With CHGNet 0.3.0+D3(BJ) (machine-learned potential), we obtain for triclinic ICl3 (P-1) (at 0.5 GPa) a volume of 27.5 Å³/atom. In experiments on ICl3 (P-1) at ambient pressure, the volume is 30.47 Å³/atom (diffraction).
Calculations on monoclinic GaNCl (C2/m) with HSE06+BSE yield a binding energy of the lowest direct exciton of 0.635 eV, an energy of the lowest bright exciton of 3.214 eV and a refractive index at 589 nm with excitons of 2.268.